First-principles data

compound; space group; system; functional; remark; result; experiment
Al₃FeRu₄; P4/mmm, no. 123; -; PBEsol; -; "density of states within about 0.4 eV of the Fermi energy 0.630 states/eV per atom; maximum local spin moment 2.362 μB"; -
C14 LuMg₂; -; (101̄0) surface plane, slab thickness = 10.2 Å; r2SCAN; -; surface energy 1.00 J/m2; -
wurtzite aluminum nitride; P6₃mc, no. 186; silver substituting for aluminum, 1 out of 36; SevenNet-0 (machine-learned potential); -; ΔE_sub 6.80 eV; -
CoIr₄Ru₄; I4/mmm, no. 139; -; PBEsol; without LO-TO splitting; maximum zone-center phonon frequency (no LO-TO splitting) 246 1/cm; -
InNTi₂; R3̄m, no. 166; tin substituting for indium, 1 out of 7; PBEsol; -; ΔE_sub 0.01 eV; -
Ag₃Cu₃Pt; Cmcm, no. 63; -; PBEsol; -; E_f -0.02 eV/atom; -
Ba₂CaS₂Se₂Sr; P2/m, no. 10; -; r2SCAN-L; doubtful; average electron effective mass 0.46 m_e; -
Br₆PoRb₂; Fm3̄m, no. 225; (111) surface plane, slab thickness = 12.5 Å; PBEsol; -; surface energy 0.05 J/m2; -
AlGa₄Pd; I4/mcm, no. 140; neutral palladium-on-gallium antisite defect, 24-atom supercell, referenced to the pure elements; HSE06; doubtful: it includes the strain energy of another functional's geometry; formation enthalpy -0.87 eV; -
WMoS2Te2; -; neutral W vacancy in a sheet, 36-atom cell; r2SCAN; doubtful; ionization energy 4.49 eV; -
BaMnP₂Se₈; P3̄, no. 147; -; r2SCAN+rVV10; doubtful: it includes the strain energy of another functional's geometry; E_f -0.61 eV/atom; -
GaInS₅Te; P1, no. 1; -; WC; doubtful: it includes the strain energy of another functional's geometry; E_f -0.31 eV/atom; -
Bi3GaO6; P21/c; -; HSE06; -; "theoretical maximum gap around the Fermi energy 3.174 eV; theoretical HOMO-LUMO gap 3.174 eV"; -
PtRuW₂; I4/mmm, no. 139; (100) surface plane, slab thickness = 7.8 Å; PET-OMat-S (machine-learned potential); -; surface energy 3.11 J/m2; -
AlSn₂Ti₅; I4/mcm, no. 140; (101) surface plane, slab thickness = 11.5 Å; LDA; -; theoretical bandgap energy 0.00 eV; -
β-magnesium molybdate; C2/m, no. 12; cobalt substituting for magnesium (site 2 of 2), 1 out of 8; PBEsol; doubtful; theoretical maximum gap around the Fermi energy 1.009 eV; undoped MgMoO4 (C2/m): band gap 4.97 eV (single crystal, optical absorption edge)
HfS₂Te₂Zr; -; nanosheet; HSEsol; -; workfunction 5.08 eV; -
La4NS3Cl3; P63mc; Si substituting for N, 1 in 4; PBEsol; -; "total spin moment per cell 1 μB; maximum local spin moment 0.341 μB"; -
B₈LaUW₂; Amm2, no. 38; -; PET-OMat-S (machine-learned potential); -; cell volume per atom 11.0 Å^3/atom; -
NbSi₂Ti₃; Fmm2, no. 42; -; vdW-DF-cx; -; density of states within about 0.4 eV of the Fermi energy 0.613 states/eV per atom; -
LiVF6; C2/m; O substituting for F (site 2 of 2), 2.78% O; HISS; doubtful; theoretical maximum gap around the Fermi energy 4.233 eV; -
Ge₂Sn; Cmcm, no. 63; (001) surface plane, 10.3-Å-thick slab passivated with hydrogen; r2SCAN+SOC; -; density of states within about 0.2 eV of the Fermi energy 0.041 states/eV per atom; -
Tl4C2SeS5; C2; -; HSE06; doubtful: it includes the strain energy of another functional's geometry; mixing energy relative to Tl₂CS₃ and Tl₂CSe₃ in the C2/c structure -2.550 meV atom⁻¹; -
ordered Sr₀.₇₅Ca₀.₂₅S; P4/mmm, no. 123; (110) surface plane, slab thickness = 5.9 Å; HSE06; -; theoretical bandgap energy 3.77 eV; -
HgPSb; P3m1, no. 156; bismuth substituting for antimony, 1 out of 9; PET-OMAD-S (machine-learned potential); -; ΔE_sub 0.05 eV; -
Nb₂S₅Se₃W₂; P1, no. 1; tellurium substituting for selenium (site 3 of 3), 1 out of 6; r2SCAN+SOC; -; density of states within about 0.4 eV of the Fermi energy 0.371 states/eV per atom; -
Al₃BN₂P₂; P4̄m2, no. 115; neutral vacancy on the nitrogen sublattice, supercell size: 64 atoms; r2SCAN; -; "average outward displacement of the defect's nearest neighbors 0.006 angstrom; largest atomic shift in the host crystal 0.115 angstrom"; -
CsRbIn2As2O; Cm; -; MACE-MPA-0 (machine-learned potential); -; cell volume per atom 29.6 Å^3/atom; -
CdSSeZn; Pmm2, no. 25; boron substituting for zinc (site 2 of 3), 1 out of 6; WC; doubtful: it includes the strain energy of another functional's geometry; ΔE_sub 2.71 eV; -
Sr2ZnNAs; P21/m; (100) surface, 6.5 Å film; PBEsol+U; -; EA 1.91 eV; -
α-beryllium oxide; -; hydrogen substituting for oxygen, 1 out of 36; PBEsol; -; "total spin moment per cell 1 μB; maximum local spin moment 0.075 μB"; -
ruthenium monoboride; -; film, in (101̄0) orientation,, ca. 12 Å thick, outermost boron exchanged for gallium; MS0; -; workfunction 4.19 eV; -